GaCu9Sc2 (space group P4/mmm, no. 123), fixed Sc2Co9Ga cell; MACE-MPA-0 (machine-learned potential); polycrystalline shear modulus in the Voigt-Reuss-Hill approximation: 46.77 GPa; VRH Young's modulus: 129.6 GPa; elastic stiffness coefficient c11: 219.9 GPa; elastic stiffness coefficient c12: 169.0 GPa; elastic stiffness coefficient c13: 174.8 GPa; elastic stiffness coefficient c33: 224.3 GPa
RbAsS3 (space group Immm, no. 71); PET-MAD-S 1.6 (machine-learned potential); polycrystalline shear modulus in the Voigt-Reuss-Hill approximation: 5.45 GPa; VRH Young's modulus: 14.14 GPa; ν_VRH: 0.296; polycrystalline longitudinal sound velocity: 2.547 km s⁻¹; aggregate shear-wave velocity VS: 1.370 km s⁻¹; θD^el: 147.7 K
TlTeS (space group P2_1/c, no. 14); PET-OMAD-S (machine-learned potential); polycrystalline shear modulus in the Voigt-Reuss-Hill approximation: 13.68 GPa; VRH Young's modulus: 35.73 GPa; ν_VRH: 0.306; polycrystalline longitudinal sound velocity: 2.596 km s⁻¹; aggregate shear-wave velocity VS: 1.372 km s⁻¹; θD^el: 150.9 K
AlTa5C2 (space group P-6m2, no. 187); PET-OMAD-S (machine-learned potential); polycrystalline shear modulus in the Voigt-Reuss-Hill approximation: 47.82 GPa; VRH Young's modulus: 133.0 GPa; elastic stiffness coefficient c11: 286.4 GPa; elastic stiffness coefficient c12: 193.1 GPa; elastic stiffness coefficient c13: 123.5 GPa; elastic stiffness coefficient c33: 363.6 GPa
ordered HfS0.2Se1.8 (space group P3m1, no. 156); rVV10; polycrystalline shear modulus in the Voigt-Reuss-Hill approximation: 23.44 GPa; VRH Young's modulus: 57.88 GPa; elastic stiffness coefficient c11: 114.9 GPa; elastic stiffness coefficient c12: 24.20 GPa; elastic stiffness coefficient c13: 11.29 GPa
Pt2Mg (space group Fd-3m, no. 227), fixed MgNi2 cell; MACE-MPA-0 (machine-learned potential); polycrystalline shear modulus in the Voigt-Reuss-Hill approximation: 161.7 GPa; VRH Young's modulus: 443.9 GPa; elastic stiffness coefficient c11: 716.3 GPa; elastic stiffness coefficient c12: 516.2 GPa; elastic stiffness coefficient c44: 223.0 GPa; ν_VRH: 0.373
Mg2GeO4 (space group Cmc21); rigid-ion Morse (force field); polycrystalline shear modulus in the Voigt-Reuss-Hill approximation: 55.71 GPa; VRH Young's modulus: 151.0 GPa; ν_VRH: 0.356; polycrystalline longitudinal sound velocity: 7.380 km s⁻¹; aggregate shear-wave velocity VS: 3.494 km s⁻¹; θD^el: 550.1 K; vs experiment: Mg2GeO4 (Pnma): longitudinal speed of sound 7.4 km/s (polycrystal, 98.3% dense, 293 K, ultrasonic), transverse speed of sound 4.22 km/s (polycrystal, 98.3% dense, 293 K, ultrasonic); Mg2GeO4 (spinel, Fd-3m): shear modulus 110 GPa (single crystal, 298 K)
Mg2CdSe2Te (space group Cmc21); PET-MAD-S 1.6 (machine-learned potential); polycrystalline shear modulus in the Voigt-Reuss-Hill approximation: 15.93 GPa; VRH Young's modulus: 42.65 GPa; ν_VRH: 0.339; polycrystalline longitudinal sound velocity: 3.933 km s⁻¹; aggregate shear-wave velocity VS: 1.942 km s⁻¹; θD^el: 210.6 K
AgGdLa2 (space group I4/mmm, no. 139); PET-OMat-S (machine-learned potential); polycrystalline shear modulus in the Voigt-Reuss-Hill approximation: 20.27 GPa; VRH Young's modulus: 50.65 GPa; elastic stiffness coefficient c11: 62.69 GPa; elastic stiffness coefficient c12: 19.32 GPa; elastic stiffness coefficient c13: 26.25 GPa; elastic stiffness coefficient c33: 39.10 GPa
ScAl3N4 (space group P-43m); SG4; polycrystalline shear modulus in the Voigt-Reuss-Hill approximation: 78.06 GPa; VRH Young's modulus: 205.4 GPa; elastic stiffness coefficient c11: 244.5 GPa; elastic stiffness coefficient c12: 156.0 GPa; elastic stiffness coefficient c44: 114.1 GPa
Zr2Te (space group P6_3/mmc, no. 194), fixed Ti2Te cell; PET-OMat-S (machine-learned potential); polycrystalline shear modulus in the Voigt-Reuss-Hill approximation: 60.05 GPa; VRH Young's modulus: 163.2 GPa; elastic stiffness coefficient c11: 230.3 GPa; elastic stiffness coefficient c12: 162.6 GPa; elastic stiffness coefficient c13: 154.3 GPa; elastic stiffness coefficient c33: 352.1 GPa
Ru4CuPt3Al8 (space group I4/mmm); PET-OMat-S (machine-learned potential); polycrystalline shear modulus in the Voigt-Reuss-Hill approximation: 92.67 GPa; VRH Young's modulus: 237.7 GPa; elastic stiffness coefficient c11: 306.7 GPa; elastic stiffness coefficient c12: 107.2 GPa; elastic stiffness coefficient c13: 135.1 GPa; elastic stiffness coefficient c33: 269.0 GPa